Simulation summary

1. ZnMoF6 (C2/m): LDA (VWN) net magnetic moment μ 0.25 μB/atom
2. Ge5Si7 (P2), neutral Ge interstitial, 48-atom cell: r2SCAN+rVV10 calculated widest DOS gap near the Fermi level E_F 0.405 eV, calculated energy of the lowest unoccupied state relative to the highest occupied state 0.000 eV
3. Bi3SbTe6 (P21/m), (010) facet, thickness t = 6.5 Å: DFT-HSE06 (remark: doubtful: the run may have ended in a false, metastable or unconverged electronic or spin state) calculated electronic band gap 0.00 eV
4. SrS3, (100) film, about 13 Å thick, with Se for the outermost S: DFT-PBEsol ionisation energy 5.31 eV
5. Sc5Co2Te (Fmmm), neutral Te on the Co site (Te_{Co}), simulation box of 32 atoms: DFT-HSE06 D(E) averaged from about 0.4 eV below to about 0.4 eV above E_F 0.557 states/eV per atom
6. RuIrO4 (I41md), (110) facet, thickness t = 8.9 Å: DFT-PBEsol surface energy per unit area 2.05 J m⁻²
7. lithia (Li2O) (P42/mnm), (001) facet, thickness t = 9.2 Å: HISS E_vac − E_CBM 1.24 eV
8. Ca2Ag5Zn2 (P4/mmm), neutral Zn on the Ca site (Zn_{Ca}) (12-fold site), 36-atom simulation cell, with respect to the elemental phases: WC (remark: doubtful: it includes the strain energy of another functional's geometry) formation energy E_f 0.88 eV
9. A15 V3Sn, vanadium-site Mo (Mo_{V}), Mo doping level: 16.7%: WC D(E) averaged from about 0.4 eV below to about 0.4 eV above E_F 1.208 states/eV per atom
10. stannite-type Cu2HgSiTe4, Te-site S (S_{Te}), 1/16 substitution: DFT-r2SCAN calculated widest DOS gap near the Fermi level E_F 0.266 eV, calculated energy of the lowest unoccupied state relative to the highest occupied state 0.266 eV
11. Ti2Ni9Sb (P4/mmm), Si substituting for Sb, 1 in 4: r2SCAN+SOC (remark: doubtful: it includes the strain energy of another functional's geometry) ΔE_sub -1.27 eV
12. Cu2SiS3 (Cmc21), (110) facet, thickness t = 16.3 Å: DFT-HSE06 calculated electronic band gap 2.51 eV; vs experiment: bulk Cu2SiS3 (Cc): band gap 2.56 eV (powder)